When simple cubic Sn is calculated with GGA-PBE (remark: doubtful), the V/N is 29.3 Å³ per atom. When Sn (I41/amd) is measured, the volume is 27.06 Å³/atom (298 K, diffraction).
We ran GGA-PBEsol on Ga3PAs2 [Imm2] and found that its V/N is 21.8 Å³ per atom.
When FeSe [P63mc] is calculated with PET-OMat-S (machine-learned potential) (remark: not the ground state), the V/N is 21.4 Å³ per atom. Experiment gives FeSe (P4/nmm) a volume of 19.65 Å³/atom (293 K, diffraction).
We ran GGA-PBE on HfWO4 [P21] (under uniaxial strain of +1.2% in the [100] direction) and found that its V/N is 11.2 Å³ per atom.